Computed values

spinel tin(IV) nitride | HSE06 with spin-orbit coupling | theoretical bandgap energy: 1.71 eV [measured: band gap 1.6 eV (powder, soft X-ray absorption and emission spectroscopy)]
Dy5Mg2 in I4/mmm, No. 139 | GGA-PBEsol | formation energy: -0.03 eV atom⁻¹
Mn2TiO4 (manganese orthotitanate) in P4_322, No. 95 | r2SCAN+U | G: 55 GPa | elastic modulus (E): 147 GPa
Ti5O2(001) surface in C2/c, No. 15 | r²SCAN | work function Φ: 3.04 eV
Hf4ON in P2_1/c, No. 14 | r²SCAN | G: 117 GPa | elastic modulus (E): 290 GPa
Rh2As in Fm-3m, No. 225 | r²SCAN | formation energy: -0.53 eV atom⁻¹
Zr3WN6 in Cmc2_1, No. 36 | G0W0 with spin-orbit coupling | theoretical bandgap energy: 2.55 eV
GeSi2O6 in C2, No. 5 | r²SCAN | average volume per atom: 12.9 Å³ per atom
LaAu3In4 in P4/mmm, (101) surface | GGA-PBEsol | surface energy: 0.89 J/m2
ScGeTe4 in Cmc2_1, No. 36 | Boltzmann equation in r2SCAN+rVV10 (remark: relaxed again to a volume 10% larger than its try's) | off-diagonal share of the lattice thermal conductivity at 300 K from r2SCAN Boltzmann transport: 3.24 % | mode-averaged phonon linewidth normalized by frequency at 300 K in r2SCAN with van der Waals corrections: 1.7 %
MgZr3N in Pm-3m, No. 221 | r²SCAN | formation energy: -0.80 eV atom⁻¹
GdS2 (gadolinium disulfide) in P2_1/c, No. 14 | HSE (remark: without scattering by spins) | κ_lat (a axis, 300 K, HSE06 BTE): 2.63 W/m-K | b-axis lattice thermal conductivity at 300 K (HSE06, phonon BTE): 2.88 W/m-K | phonon thermal conductivity along c at 300 K from Boltzmann transport calculations with the HSE06 hybrid functional: 2.73 W/m-K | isotopically pure mean κL at 300 K (HSE06, BTE): 2.77 W/m-K | phonon thermal conductivity in the direction of highest conductivity at 300 K from HSE06 Boltzmann transport calculations: 2.88 W/m-K